Simulation summary

Q: What does r2SCAN with spin-orbit coupling give for Tl3VS4 (I-43m) (on the r2SCAN+rVV10 structure)?
A: The theoretical energy band gap is 2.10 eV.
As measured, it has a band gap of 1.76 eV (cubic, photoconductivity).

Q: What does rVV10 give for terbium iron garnet (Tb₃Fe₅O₁₂)?
A: The formation energy per atom is -2.36 eV atom⁻¹.

Task: estimate the PBE0 result for sillenite-type Bi₁₂GeO₂₀ (remark: of the electrons alone, at long wavelengths).
Answer: n 2.29 and double refraction 0.000
In experiments on it, the refractive index is 2.55.

Q: What does r2SCAN meta-GGA give for Heusler Rh₂CuSn?
A: The cell parameter a is 6.156 Å.
In the lab, Rh2CuSn (Fm-3m) shows a = 6.146 Å (Heusler).